Computed values

ZnGa2HfN4 (#31) by DD-RSH-CAM with spin-orbit coupling -> theoretical electronic band gap 3.83 eV
yttrium oxyfluoride (YOF) (#85) by HSE06 -> theoretical electronic band gap 6.66 eV [measured: YOF (R-3m): band gap = 7.2 eV (powder)]
ThBeAs2 (P21/c) by HSE06 -> theoretical electronic band gap 0.25 eV
Sc2O2S (P63/mmc) by DD-r2SCANH -> theoretical electronic band gap 3.58 eV
CdIn6As4Se4 (#216) by r2SCAN+rVV10 -> theoretical electronic band gap 0.31 eV
K4BC7SCl (#156) by GW (G0W0 from r2SCAN) -> theoretical electronic band gap 0.48 eV
X2-lutetium oxyorthosilicate by r2SCAN -> theoretical electronic band gap 5.02 eV [measured: optical gap = 6.6 eV (8 K)]
Ti3Mn4Co5Ge4 (#160) by r2SCAN -> theoretical electronic band gap 0.00 eV
BiAl2Se4 (#126) by HSE06 -> theoretical electronic band gap 3.02 eV
Rb3Au2Br (#139) by r2SCAN -> theoretical electronic band gap 2.99 eV
La2Np3O8Se (#164) by r2SCAN+U -> theoretical electronic band gap 1.64 eV
SrPtH3 (#15) by DD-r2SCANH with spin-orbit coupling -> theoretical electronic band gap 2.32 eV
GaAlN2 (#31) by HSE06 -> theoretical electronic band gap 4.30 eV
NiAs-type MgS (P63/mmc) by HSE06 -> theoretical electronic band gap 4.47 eV
ZnTeO4 (#65) by r2SCAN -> theoretical electronic band gap 0.91 eV
YAl3(BO3)3(OH)3 (#146), start: r²SCAN by GW (G0W0 from r2SCAN) -> theoretical electronic band gap 9.32 eV
AgGaSnSiP4 (#7) by HSE06 -> theoretical electronic band gap 1.47 eV
Cs2RbGaOS2 (#14) by DD-r2SCANH with spin-orbit coupling -> theoretical electronic band gap 4.87 eV
InAl3Sb4 (#215) by G0W0 with spin-orbit coupling -> theoretical electronic band gap 1.46 eV
KZnGaSi3As2Se (#156) by HSE06 -> theoretical electronic band gap 0.22 eV
Cs2SnSiTe4 (P21/c) by HSE06 -> theoretical electronic band gap 1.97 eV
lead pyrotantalate (Pb2Ta2O7) (#36) by r2SCAN -> theoretical electronic band gap 3.25 eV
AuSi2P3 (Imm2) by HSEsol -> theoretical electronic band gap 0.00 eV
IrPTe (#61) by HSE06 -> theoretical electronic band gap 1.53 eV